DFT results

At the PBEsol level, In2B3N3P2 (I-4m2, No. 119) shows a volume per atom of 13 Å^3/atom.

At the PET-OMat-S (machine-learned potential) level, SrCaNI (R-3m, No. 166) shows a volume per atom of 25 Å^3/atom.

At the PBEsol+D3(BJ) level, Na2La2SbCl5 (I4/mmm, No. 139) shows a volume per atom of 32 Å^3/atom.

At the PBEsol level, BaSeP2O8 (C2/m) (-3% biaxial strain in the (001) plane) shows a volume per atom of 13 Å^3/atom.

At the LDA level, LiLuNiSi (F-43m, No. 216) shows a volume per atom of 13 Å^3/atom.

At the r2SCAN level, Y3GaSe2 (C2/c, No. 15) shows a volume per atom of 25 Å^3/atom.

At the PBEsol level, BeHg3S4 (P-43m, No. 215) (under 1 GPa pressure) shows a volume per atom of 22 Å^3/atom.

According to PET-OMat-S (machine-learned potential), KNiO6I (P312, No. 149) (-1.2% uniaxial deformation along [0001]) has a volume per atom of 15 Å^3/atom.

At the OFR2 level, PtZn2Al (P63/mmc, No. 194) shows a volume per atom of 15 Å^3/atom.

At the PBEsol level, beta-TeO3 (-2.4% uniaxial deformation along [0001]) shows a volume per atom of 12 Å^3/atom. Experimentally, unstrained TeO3 (R-3c) has a volume of 11.35 Å³/atom (diffraction).

According to CHGNet 0.3.0 (machine-learned potential), GaAl3As4 (R3m) (-1% biaxial strain in the (0001) plane) has a volume per atom of 23 Å^3/atom.

At the PBEsol level, Ca2Y3LuO8 (Cm, No. 8) shows a volume per atom of 14 Å^3/atom.

According to PBEsol, Pt5Al (Cmmm, No. 65) has a volume per atom of 15 Å^3/atom.

According to PET-OMAD-S (machine-learned potential), MgZn5O6 (C222) (+1.6% biaxial strain in the (010) plane) has a volume per atom of 12 Å^3/atom.

According to rMS-RPBEl, ZrPdAg (I4mm, No. 107) has a volume per atom of 18 Å^3/atom.

At the r2SCAN+rVV10 level, LaGaH6 (R-3m, No. 166) shows a volume per atom of 9 Å^3/atom.

According to PET-MAD-S 1.6+D3(BJ) (machine-learned potential), BiSeCl (P21/m) has a volume per atom of 30 Å^3/atom.

At the PBEsol level, RuCo (Pmma, No. 51) shows a volume per atom of 12 Å^3/atom.

At the r2SCAN+rVV10 level, Co4Pd3Ni3 (P3m1) shows a volume per atom of 12 Å^3/atom.

At the PET-OMAD-S (machine-learned potential) level, Tl2YBiS4 (P2/m) shows a volume per atom of 26 Å^3/atom.

According to r2SCAN, Sr2Pt6Si (C2/m) (+1.5% uniaxial strain along [100]) has a volume per atom of 19 Å^3/atom.

According to rVV10, PdSnSe4 (P21/c, No. 14) has a volume per atom of 25 Å^3/atom.

At the HSE06 level, Cd3GeTe4 (Pm-3m, No. 221) shows a volume per atom of 28 Å^3/atom.

According to PET-OMat-S (machine-learned potential), TiCoAgAl (I-4m2) has a volume per atom of 15 Å^3/atom.

At the MACE-MPA-0 (machine-learned potential) level, UCo5Si3 (P4/mmm, No. 123) ((001)-plane biaxial strain: +0.75%) shows a volume per atom of 13 Å^3/atom.

According to r2SCAN, Pt3Se (Cmcm) (at 4 GPa) has a volume per atom of 16 Å^3/atom.

According to PET-MAD-S 1.6 (machine-learned potential), Ta5Nb4 (I4/mmm, No. 139) has a volume per atom of 18 Å^3/atom.

According to r2SCAN, ScNi3Si2 (P6/mmm, No. 191) has a volume per atom of 13 Å^3/atom.

According to PET-OMAD-S+D3(BJ) (machine-learned potential), In5GaSe6 (Cm) (+2% biaxial strain in the (001) plane) has a volume per atom of 27 Å^3/atom.

At the r2SCAN+rVV10 level, BaSrZr2O6 (P4/mmm, No. 123) shows a volume per atom of 14 Å^3/atom.

According to SevenNet-0 (machine-learned potential), HfZrO4 (I41/a) has a volume per atom of 12 Å^3/atom.

At the MACE-MPA-0 (machine-learned potential) level, Gd2C (R-3m, No. 166) (-3% uniaxial deformation along [0001]) shows a volume per atom of 23 Å^3/atom.